DFT results

Ti10SiGe (C2/m) was studied in AM05, where its N(E) within ~0.4 eV of EF equals 1.309 states/eV per atom. The (100) surface plane of TiIn3 (I4/mmm) (4.2 Å thin film) was studied in DFT-PBEsol, where its WF equals 4.04 eV. Within DFT (LDA), a W atom occupying a Si lattice site (next to 6 Co and 3 Ti) in TiCoSi (P31m) (1 of 9 replaced) (remark: doubtful: it includes the strain energy of another functional's geometry) is found to have a substitution energy E_sub of 3.23 eV. Ca2Ru2O7 (I41/amd) was studied in r2SCAN-L, where its N(E) within ~0.4 eV of EF equals 0.687 states/eV per atom. Ca3Co2O6 (R-3c) was studied in DFT (LDA), where its highest spin magnetic moment among all atomic sites equals 2.682 μB. In the lab, it shows an ordered moment of 5.25 μB (trigonal, single crystal, for Co, magnetometry). Within PET-OMAD-S (machine-learned potential), a neutral Pd-on-Bi antisite (5-fold site) in Sr2Pd4GeBi3 (P-4m2) (30-atom cell, from the pure elements) is found to have a formation energy E_f of 1.41 eV. Within DFT-HSE06, the (110) surface plane of Zr2Ti2VN5 (I4mm) (8.7 Å thin film) (remark: doubtful: it includes the strain energy of another functional's geometry) is found to have a surface energy per unit area of 1.18 J/m². Within DFT-r2SCAN, a neutral vacant Sc site in Na2YScSe4 (P2/m) (32-atom supercell) (remark: doubtful: the moment doesn't fit the electron count, so bands are partly filled on this k-mesh) is found to have a total spin magnetic moment of the cell of 2 μB and a highest spin magnetic moment among all atomic sites of 0.241 μB. HfTiSe4 (C2/m) was studied in HSE12, where its theoretical VBM–CBM gap equals 0.71 eV. Ga2Al3P4As (Imm2) was studied in PET-OMat-S+D3(BJ) (machine-learned potential), where its bulk modulus K equals 82 GPa. KAsSeO6 (P312) was studied in DFT-r2SCAN, where its me* equals 0.63 m_e. Within DFT-r2SCAN, a Sb atom occupying a P lattice site in V5P3 (P63/mcm) (1 of 12 replaced) is found to have a N(E) within ~0.4 eV of EF of 0.843 states/eV per atom. Within DFT-HSE06, the (110) surface plane of Ni5Cu (P4/mmm) (3.5 Å thin film) (remark: doubtful: it includes the strain energy of another functional's geometry) is found to have a surface energy per unit area of 1.39 J/m². The (100) surface plane of orthorhombic perovskite ZnGeO3 (10.1 Å thin film) was studied in r2SCAN+SOC, where its ionization energy equals 6.87 eV. A neutral vacant Cd site in CdGa2O4 (P-42m) (28-atom supercell) was studied in DFT-HSE06 (remark: doubtful), where its theoretical maximum gap around the Fermi energy equals 2.047 eV. Experiment gives undoped CdGa2O4 (Fd-3m) a band gap of 3.5 eV (powder, diffuse reflectance). An As atom occupying a Te lattice site (4-fold site) in AuInTe2 (P21) (1 of 16 replaced) was studied in PET-OMat-S (machine-learned potential), where its substitution energy E_sub equals 0.82 eV. Ta2W2C3Si (C2/m) was studied in PET-MAD-S 1.6 (machine-learned potential), where its bulk modulus K equals 258 GPa. Within r2SCAN+rVV10, the (001) surface of Ti2Rh3 (I4/mmm) (22.4 Å film) (remark: doubtful: it includes the strain energy of another functional's geometry) is found to have a surface energy per unit area of 2.02 J/m². The (001) surface plane of Ba2AuO4 (I4/mmm) (12.9 Å thin film) was studied in HSE12s (remark: doubtful: it includes the strain energy of another functional's geometry), where its surface energy per unit area equals 0.52 J/m². Within DFT-r2SCAN, the (100) surface of SrMg2Zn2 (I4/mmm) (11.0 Å film) is found to have a N(E) within ~0.2 eV of EF of 0.560 states/eV per atom. A Li atom occupying a Pd lattice site (site 1 of 5) in Pd7Ag5 (Pmm2) (1 of 21 replaced) was studied in DFT-PBEsol, where its N(E) within ~0.4 eV of EF equals 0.750 states/eV per atom. An Al atom occupying a Ge lattice site (site 2 of 2) in La8PtGe5 (I-4) (1 of 10 replaced) was studied in DFT-HSE06, where its theoretical gap between the highest occupied and lowest unoccupied levels equals 0.000 eV. Within DFT-PBEsol, a Si atom occupying a P lattice site (site 4 of 6) in GaAl2P3 (Pm) (1 of 12 replaced) is found to have a theoretical maximum gap around the Fermi energy of 0.929 eV and a theoretical gap between the highest occupied and lowest unoccupied levels of 0.000 eV. Within DFT (LDA), the (110) surface plane of GaAl4N5 (I4/m) (13.7 Å thin film) (remark: doubtful: it includes the strain energy of another functional's geometry) is found to have a surface energy per unit area of 2.44 J/m².